Computed values

perovskite potassium trifluorocuprate(II) in I4/mcm, No. 140 | r2SCAN-L | spin moment of Cu: 0.68 μB [lab value: ordered moment 0.49 μB (for Cu, neutron diffraction)]
orthorhombic zinc silicon nitride in Pna21, No. 33 | r²SCAN | lattice constant a: 5.234 Å | lattice constant b: 6.255 Å | lattice constant c: 5.024 Å [lab value: a = 5.246, b = 6.28, c = 5.022 Å (powder XRD, on the paper's own axes)]
AuRbI3 in C2/m, No. 12 | r²SCAN | volume: 42 Å³ per atom [lab value: volume 40.85 Å³/atom (295 K, diffraction)]
SrGa2S4 in Fddd | PBE0 | computed band gap: 4.7 eV [lab value: band gap 4.4 eV (orthorhombic)]
LaOs4Sb12 in Im-3 | rev-vdW-DF2 | volume: 24 Å³ per atom
CuDy2BaO5 in Pnma, No. 62 | RPBE | volume: 14 Å³ per atom [lab value: volume 13.81 Å³/atom (diffraction)]
half-Heusler HfNiSn in F-43m | GGA-PBEsol | elastic constant C33: 264 GPa | elastic constant C44: 79.0 GPa | elastic constant C66: 79.0 GPa
chalcopyrite silver selenogallate | optB88-vdW | elastic constant C33: 60.7 GPa | elastic constant C44: 16.1 GPa | elastic constant C66: 24.7 GPa [lab value: C33 70.7 GPa (inelastic neutron scattering), C44 21.2 GPa (inelastic neutron scattering), C66 24.7 GPa (inelastic neutron scattering)]
AuHf2 in I4/mmm, No. 139 | MACE-MPA-0 (a learned potential that was trained on PBE), at its own relaxed structure and not DFT's | energy of formation: -0.4 eV per atom
BaGa2Ge2O8 in P21/c | GGA-PBEsol | energy of formation: -2.1 eV per atom
covellite CuS in P63/mmc | LAK | lattice constant a: 3.846 Å | lattice constant c: 16.699 Å [lab value: a = 3.792, c = 16.34 Å (covellite)]
EuTiO3 in Pm-3m | BEEF-vdW | computed band gap: 0.0 eV